Simulation summary

When InPbI2Br in Cm, No. 8 is calculated with DFT-PBEsol, the volume is 39 Å³ per atom.
We ran MS2 on TiRu2Ge in P4/mmm and found that its volume is 14 Å³ per atom.
We ran PET-OMat-S (machine-learned potential) on BaZnCd3 in I4mm, No. 107 and found that its formation energy is -0.3 eV per atom.
We ran HSEsol on CrFe4Pt in F-43m and found that its calculated band gap is 0.0 eV.
We ran rev-vdW-DF2 on SrRh3Ga2 in P6/mmm, No. 191 and found that its elastic constant C44 is 72.86 GPa, its Poisson's ratio (Hill average) is 0.288, its longitudinal speed of sound in a polycrystal is 5.095 km/s, its transverse speed of sound in a polycrystal is 2.781 km/s and its elastic Debye temperature is 353.0 K.
We ran DFT-r2SCAN on FePd2Cu in P4/mmm, No. 123 (uniaxial [001] strain of -1.5%) and found that its net magnetic moment is 0.9 μB per atom.
We ran DFT-PBEsol on LiFeBr4 in I-4, No. 82 and found that its lowest optical phonon at the zone centre (negative if imaginary) is 32.68 cm⁻¹.
When ZnCdSn2P3As in P1 is calculated with DFT-HSE06 (remark: without LO-TO splitting), the highest zone-center phonon frequency is 349 cm⁻¹.
When Nb8Ni3Ru in C2/m, No. 12 (-1% isotropic strain within the (001) plane) is calculated with DFT-HSE06, the calculated band gap is 0.0 eV.
When hexagonal-diamond Ge in P63/mmc (+1% uniaxial strain along [1-100]) is calculated with DFT-r2SCAN, the lowest optical phonon at the zone centre (negative if imaginary) is 57.96 cm⁻¹.
When La4N2S3 in C2/c, No. 15 (+3% strain along the [010] axis, no transverse cell relaxation) is calculated with DD-PBE0, the calculated smallest direct gap is 2.832 eV.
We ran DFT-PBEsol on RbBaSb in P63/mmc (remark: doubtful: the gap is so narrow that the bands may be inverted) and found that its mean electron effective mass is 0.24 electron masses.
When Na2CdI4 in Cmmm, No. 65 is calculated with MACE-MPA-0 (machine-learned potential), the volume is 39 Å³ per atom.
Experiment gives unstrained CdP2 (P43212) a highest zone-centre phonon of 465.7 cm⁻¹ (single crystal, infrared reflectance). When CdP2 in Pna21 (-2.4% biaxial strain in the (001) plane) is calculated with DFT-PBEsol (remark: without LO-TO splitting), the highest zone-center phonon frequency is 467 cm⁻¹.
In experiments on unstrained HgSe (F-43m), the band gap is 0.0 eV (zero-gap material). When zinc-blende HgSe in F-43m (-3% biaxial strain in the (111) plane, other dimensions held) is calculated with r²SCAN0, the calculated smallest direct gap is 0.737 eV and the mean in-plane stress, positive in tension is -4.286 GPa.
We ran HSE06+D3(BJ) on SnPtS2Te2 in P3m1, No. 156 and found that its formation energy is -0.5 eV per atom.